First-principles data

1. MoB6O12 (R-3): r²SCAN+rVV10 calculated density 2.87 g/cm³, signed distance to the hull of all other phases (positive above) 88 meV per atom, cohesive energy 6.50 eV atom⁻¹
2. LaCu2AlSe4 (P3121): r2SCAN calculated density 5.44 g/cm³, signed distance to the hull of all other phases (positive above) 50 meV per atom, cohesive energy 4.28 eV atom⁻¹
3. CaY5Al3 (Pnma): r2SCAN E_f -0.31 eV atom⁻¹
4. Cu2AlO2(BO3) (P21/c): HSE06 maximum magnetic moment on an individual atom 0.75 μB, saturation magnetization 0.00 T, energy gain of the FM state over the most stable alternative spin configuration -3 meV per magnetic atom
5. Zr4AgSe2 (I4/mmm): r2SCAN calculated energy band gap 0.00 eV
6. Mn2O3 (dimanganese trioxide) (R-3): r²SCAN+U maximum magnetic moment on an individual atom 4.06 μB, saturation magnetization 0.00 T, energy gain of the FM state over the most stable alternative spin configuration -18 meV per magnetic atom [experimental value: Mn2O3 (Pbca): ordered moment = 3.3 μB (for Mn, 2 K, neutron powder diffraction)]
7. ZrVCu4(211) slab (F-43m): r2SCAN E_surf 1.95 J/m2
8. As2Se3 (Cc): HSE06 calculated direct gap Eg^dir 1.93 eV, calculated Eg^SOC 1.85 eV [experimental value: As2Se3 (amorphous): optical gap = 1.76 eV (298 K, Tauc gap); As2Se3 (phase not stated): smallest direct gap = 2.0 eV (single crystal, 300 K, optical absorption)]
9. Ba32Y15AgO48F16 (Cm): r2SCAN calculated density 5.51 g/cm³
10. V3(PO4)2 (vanadium(II) phosphate) (P21/c): r²SCAN+U shear modulus μ 53 GPa, elastic modulus (E) 134 GPa
11. GeSi2O6 (C2/c): HSE06 magnetization M 0.00 Bohr magnetons per atom
12. β-Mg3As2 (P-3m1): r²SCAN+rVV10 E_f -0.76 eV atom⁻¹ [experimental value: Mg3As2 (phase not stated): formation enthalpy = -440 kJ/mol (298 K, Knudsen effusion mass spectrometry)]